| compound | symmetry | system | experimental value | functional | remark | calculated Eg [eV] |
|---|---|---|---|---|---|---|
| tetragonal Mo2O5 | I-4, #82 | - | - | DFT-HSE06 | - | 0.0 |
| tetragonal PbPr2Se4 | I-42d, #122 | start: r²SCAN | - | GW (G₀W₀@r2SCAN) | 4f levels left out | 2.6 |
| orthorhombic BaBe2Si2O7 | Pmn2_1, #31 | - | - | DFT-HSE06 | - | 7.7 |
| tetragonal In2GeTe | I-42d, #122 | start: HSE06 | - | GW (G₀W₀@HSE06) | - | 0.5 |
| orthorhombic Pr3NSe3 | Pnma, #62 | - | - | DFT-HSE06 | 4f levels left out | 1.7 |
| triclinic CaMn4O8 | P-1, #2 | - | - | DFT-HSE06 | - | 2.2 |
| monoclinic AgMgInSe3 | Cm, #8 | - | - | DFT-HSE06 | - | 1.2 |
| cubic RbCu7Sb8F48 | Fm-3m, #225 | no spin | - | DFT-r2SCAN | - | 0.0 |
| Sr12LaCu12Sc11Se36 | C2/m | - | - | DFT-HSE06 | - | 1.6 |
| stannite-type CuZn2InSe4 | - | - | - | HSE06+D3 | - | 1.6 |
| tetragonal CuInSnS4 | I-4, #82 | - | CuInSnS4 (I-4): band gap = 1.4 eV (nanostructure, UV-vis absorption) | DD-r2SCANH with spin-orbit coupling | - | 1.9 |
| orthorhombic Ti3Cu4Ga4 | Immm, #71 | - | - | DFT-r2SCAN | - | 0.0 |
| monoclinic ErV3O9 | C2/c, #15 | - | - | DFT-HSE06 | 4f levels left out | 4.3 |
| trigonal K16Na16TiO3(TeO3)15 | P3, #143 | - | - | DFT-HSE06 | - | 4.3 |
| Sr15SnNb8O24N8 | Cm | - | - | DFT-HSE06 | - | 1.5 |
| rhombohedral Sr3Ga4O9 | R32, #155 | - | - | DFT-HSE06 | - | 4.1 |
| rhombohedral Y4Ti3SnO14 | R-3m, #166 | - | - | DFT-HSE06 | - | 4.8 |
| Lu2Be2SiO7 | P-421m | - | - | DFT-HSE06 | - | 6.8 |
| hexagonal La2O3 | P-3m1, #164 | - | band gap = 6.0 eV (approximate) | evGW0 | - | 6.1 |
| monoclinic InNbO4 | P2/c, #13 | - | - | G0W0 with spin-orbit coupling | - | 5.1 |
| triclinic CuNi7S16 | P-1, #2 | - | - | HSEsol | - | 0.5 |
| rhombohedral ZnAlAsS | R3m, #160 | - | - | DFT-HSE06 | - | 2.2 |
| Ba4YCuW2O12 | R-3m | - | - | DFT-HSE06 | - | 2.3 |
| aragonite-type SrCO3 | - | - | - | DFT-HSE06 | - | 6.4 |